Computed values

Formula & Space group & System & Functional & Remark & Result & experimental value \\
\hline
W3MoSe8 & P-6m2 & -3% biaxial strain in the (0001) plane, other dimensions held & LDA & - & theoretical min. direct gap 1.613 eV & - \\
PtNi3GeSi3 & Pm & -1% biaxial strain in the (001) plane & MACE-MPA-0 (machine-learned potential) & - & mean atomic volume 13.2 Å³/atom & - \\
cubic perovskite GeTiO3 & - & - & PBEsol & - & G_VRH 88.36 GPa; VRH Young's modulus 230.8 GPa; second-order elastic constant C11 347.7 GPa; second-order elastic constant C12 123.3 GPa; second-order elastic constant C44 75.27 GPa & - \\
MnHgS2 & P-4m2 & - & PET-OMat-S (machine-learned potential) & not the ground state & wavenumber of the lowest-lying optical phonon at the Brillouin zone centre (negative if imaginary) 42.39 1/cm & - \\
SnGe3 & P-4m2 & +2% biaxial strain in the (100) plane, other dimensions held & PBE & - & average nearest-neighbor distance ⟨d_NN⟩ 2.598 Å; minimum first-shell distance around Sn 2.686 Å; first-shell Sn bond distance (max.) 2.698 Å & - \\
RbBe2BO3F2 & R32 & on the lattice of CsBe2BO3F2 & PBEsol & - & wavenumber of the lowest-lying optical phonon at the Brillouin zone centre (negative if imaginary) 59.97 1/cm; mean high-frequency relative permittivity 2.169; n_avg (long-wavelength limit, mean over directions) 1.473; n_e − n_o -0.079 & unstrained RbBe2BO3F2 (R32): size of the birefringence 0.078 (at 400 nm) \\
AlGa2N3 & P6_3mc & +1.12% shear, axes [0001] and [11-20] & PET-MAD-S 1.6 (machine-learned potential) & - & total energy per atom referenced to zero strain 0.449 meV per atom; shearing stress (τ) 1.139 GPa & - \\
Ge4SnC3 & P3m1 & +0.5% equibiaxial strain in (0001) & PBE & - & mean atomic volume 16.3 Å³/atom & - \\
PtLi2 & P6_3/mmc & - & PBE & - & mean atomic volume 14.0 Å³/atom & PtLi2 (P6/mmm): volume 13.52 Å³/atom (diffraction) \\
Pd3Nb2Te8 & Pbam & - & PET-OMat-S+D3(BJ) (machine-learned potential) & - & E_form -0.40 eV/atom & - \\
MoPt2-type Ni2V & - & uniaxially strained by -3% along [010], zero transverse strain & MACE-MPA-0 (machine-learned potential) & - & total energy per atom referenced to zero strain 8.737 meV per atom; σ_uniaxial (tensile > 0) -8.100 GPa & - \\
Cu3Ni & P-6m2 & - & EAM (force field) & - & mean atomic volume 11.8 Å³/atom & - \\
zinc blende germanium carbide & - & -2% equibiaxial strain in (001) & PBE & - & mean atomic volume 11.9 Å³/atom & - \\
FeCo2Ni2 & I4/mmm & - & RPBE & - & density of electronic states g(E) within roughly 0.2 eV on either side of the Fermi level 1.092 states/eV per atom; spin polarization P close to the Fermi level -71.20 %; maximum site-projected spin moment 2.655 μ_B & - \\
diarsenic trisulfide & C2/m & in the As2Se3 lattice & PBE+D3(BJ) & - & wavenumber of the lowest-lying optical phonon at the Brillouin zone centre (negative if imaginary) 49.68 1/cm & - \\
FePO4 & Cmcm & spins alternating (001) planes & rSCAN & - & net magnetization 0.00 μB/atom & - \\
kochkarite (Bi4PbTe7) & - & uniaxially strained by +2.4% along [11-20], zero transverse strain & PBE+D3(BJ) & - & average nearest-neighbor distance ⟨d_NN⟩ 3.122 Å; minimum first-shell distance around Pb 3.211 Å; first-shell Pb bond distance (max.) 3.240 Å & - \\
ilmenite-type silver bismuthate & - & -2.4% equibiaxial strain in (0001) & PBEsol & - & out-of-plane strain ε_⊥ for the (0001) orientation 4.134 % & - \\
Cu5S2Se2Te & R3m & - & PBE & - & density of electronic states g(E) within roughly 0.2 eV on either side of the Fermi level 0.841 states/eV per atom & - \\
TiNbNi3Al3 & R3m & - & PET-OMat-S (machine-learned potential) & - & G_VRH 47.44 GPa; VRH Young's modulus 127.8 GPa; second-order elastic constant C11 219.2 GPa; second-order elastic constant C12 120.7 GPa; second-order elastic constant C13 82.50 GPa; second-order elastic constant C33 245.0 GPa & - \\
tantalum heminitride & P-3m1 & uniaxial strain ∥ [0001]: -1.2% & SevenNet-l3i5 (machine-learned potential) & - & mean atomic volume 13.5 Å³/atom & - \\
NiZr7Si8 & Pm & - & LDA & doubtful: it includes the strain energy of another functional's geometry & E_form -0.82 eV/atom & - \\
HgCdTe2 & P3m1 & - & PBEsol+D3 & - & theoretical band gap E_g 0.34 eV & - \\
TlCsCl2 & P-3m1 & - & PBEsol & - & mean atomic volume 35.9 Å³/atom & - \\